Task: estimate the DFT (PBE) result for fcc Cu.
Answer: average volume per atom 12.0 Å³ per atom
In experiments on it, the volume is 11.81 Å³/atom (diffraction).

Task: estimate the DFT (PBEsol) result for As₅Bi₃ (space group R3m).
Answer: average volume per atom 26.2 Å³ per atom

Q: What does PET-MAD-S 1.6 (machine-learned potential) give for Cl₆Cs₂CuLa (space group Fm3̄m) (at 2 GPa)?
A: The average volume per atom is 28.3 Å³ per atom.

Task: estimate the PET-MAD-S 1.6 (machine-learned potential) result for Al₃GaO₆ (space group Cm) ((100) biaxial strain, ε = -1%).
Answer: average volume per atom 9.6 Å³ per atom

Task: estimate the SCAN result for C₃GeSi₄ (space group P6₃mc).
Answer: average volume per atom 12.6 Å³ per atom

Q: What does DFT (PBEsol) give for Al₃As₂Sb (space group P3m1)?
A: The average volume per atom is 25.0 Å³ per atom.

Q: What does PET-OMAD-S (machine-learned potential) give for CdS₄Zn₃ (space group P3m1) ((0001) biaxial strain, ε = +2%)?
A: The average volume per atom is 21.1 Å³ per atom.

Task: estimate the PBE+D3(BJ) result for AgBiO₂ (space group P4mm).
Answer: average volume per atom 15.2 Å³ per atom

Task: estimate the DFT (PBE) result for trigonal Te ((101̄0) biaxial strain, ε = +0.75%).
Answer: average volume per atom 35.3 Å³ per atom
Experiment gives unstrained Te (P3121) a volume of 33.99 Å³/atom (diffraction).

Task: estimate the DFT (PBE) result for B₉La₇Ni₂Os₂ (space group C2/m).
Answer: average volume per atom 19.8 Å³ per atom

Task: estimate the DFT (LDA) result for InLi₂Ni (space group F4̄3m) ((111) biaxial strain, ε = +2.4%).
Answer: average volume per atom 14.3 Å³ per atom

Q: What does PBE+D3(BJ) give for ideal beta-cristobalite O₂Si (+1.2% uniaxial strain parallel to [001])?
A: The average volume per atom is 17.6 Å³ per atom.
When unstrained O2Si (Fd-3m) is measured, the volume is 15.04 Å³/atom (diffraction).

Q: What does MEAM (force field) give for TiV₂ (space group Fd3̄m) (-0.75% uniaxial strain parallel to [111])?
A: The average volume per atom is 14.9 Å³ per atom.

Task: estimate the MACE-MPA-0+D3(BJ) (machine-learned potential) result for GaInS₂ (space group P6̄m2).
Answer: average volume per atom 24.1 Å³ per atom

Task: estimate the PBE+D3(BJ) result for Ag₂ClF (space group P4/mmm).
Answer: average volume per atom 18.2 Å³ per atom

Task: estimate the DFT (PBEsol) result for Ga₃In₅S₈ (space group C2).
Answer: average volume per atom 23.0 Å³ per atom

Task: estimate the DFT (PBEsol) result for In₅P₂Sb₃ (space group R3m).
Answer: average volume per atom 30.8 Å³ per atom

Task: estimate the DFT (PBEsol) result for Ga₂LaNi (space group Cmmm) (at 6 GPa).
Answer: average volume per atom 18.1 Å³ per atom

Task: estimate the DFT (PBEsol) result for C₂N₃Nb₃Zr₂ (space group R3m) (at 12 GPa).
Answer: average volume per atom 10.8 Å³ per atom

Q: What does PET-OMAD-S (machine-learned potential) give for alpha-Sn (space group Fd-3m)?
A: The average volume per atom is 34.8 Å³ per atom.
Experimentally, it has a volume of 34.19 Å³/atom (diffraction).

Q: What does PET-OMAD-S (machine-learned potential) give for AsNb₂P (space group Imm2) (+3% uniaxial strain parallel to [010])?
A: The average volume per atom is 16.5 Å³ per atom.

Task: estimate the revPBE result for AuO₂Rb (space group Cmcm) ((001) biaxial strain, ε = +2.4%).
Answer: average volume per atom 25.8 Å³ per atom
As measured, unstrained AuO2Rb (Cmcm) has a volume of 20.89 Å³/atom (diffraction).

Task: estimate the DFT (PBEsol) result for HfTe₂ (space group Fd3̄m).
Answer: average volume per atom 29.5 Å³ per atom

Q: What does PET-OMat-S (machine-learned potential) give for B1 AgCl?
A: The average volume per atom is 22.0 Å³ per atom.
When AgCl (Fm-3m) is measured, the volume is 21.33 Å³/atom (diffraction).

Q: What does EAM (force field) give for AgCu₂Ni (space group I4̄m2) (+1.2% uniaxial strain parallel to [110])?
A: The average volume per atom is 13.3 Å³ per atom.

Q: What does PET-OMat-S (machine-learned potential) give for hcp Ta?
A: The average volume per atom is 18.8 Å³ per atom.
In the lab, Ta (P-421m) shows a volume of 18.34 Å³/atom (diffraction).

Task: estimate the DFT (PBEsol) result for ClCu₂F (space group P4/mmm) (at 2 GPa).
Answer: average volume per atom 13.0 Å³ per atom

Q: What does DFT (PBEsol) give for Ga₃N₈V₃ (space group P6̄)?
A: The average volume per atom is 12.8 Å³ per atom.

Q: What does DFT (PBEsol) give for CoGePtSi (space group Pmn2₁)?
A: The average volume per atom is 13.8 Å³ per atom.

Q: What does revPBE+D3(BJ) give for GaLiSe₂ (space group R3m) (ordered Pm structure with 50% unlike-atom pairs)?
A: The average volume per atom is 22.2 Å³ per atom.
Experiment gives GaLiSe2 (Pna21) a volume of 22.98 Å³/atom (diffraction).

Task: estimate the DFT (PBEsol) result for LiLaZn4Ge4 (space group P4mm).
Answer: average volume per atom 18.8 Å³ per atom

Task: estimate the MACE-MPA-0 (machine-learned potential) result for CaMnSnO4 (space group Imma) (+2% uniaxial strain along [100]).
Answer: average volume per atom 14.4 Å³ per atom